Calculated properties

RbAgTl₂BrCl₃ (space group Pm, monoclinic); LAK; calculated smallest direct gap 3.014 eV
Cs3As (space group Fm-3m); hybrid DFT (HSE06); calculated smallest direct gap 1.683 eV
Cd₂GaPN₄ (space group Pmn2₁, orthorhombic), on the lattice of Cd2InPN4; SOGGA11-X; calculated smallest direct gap 3.560 eV
AlBNP (space group Pmc2₁, orthorhombic), +3% biaxial strain in the (100) plane; evGW0@r²SCAN (remark: doubtful: the pseudopotential, basis or grid may have caused an error); calculated smallest direct gap 2.070 eV
HgAlTeI (space group P3m1); DD-RSH-CAM; calculated smallest direct gap 3.291 eV
GaAlAsSb (space group Pmm2, orthorhombic), -0.8% biaxial strain in the (001) plane; hybrid DFT (HSE06); calculated smallest direct gap 1.024 eV
HgZn3S4 (space group Cm); DFT (r2SCAN); calculated smallest direct gap 1.618 eV
MgSiAs₂ (space group Pna2₁, orthorhombic); hybrid DFT (HSE06); calculated smallest direct gap 2.315 eV; vs measured: MgSiAs2 (I-42d): optical gap 1.83 eV (at an unstated temperature)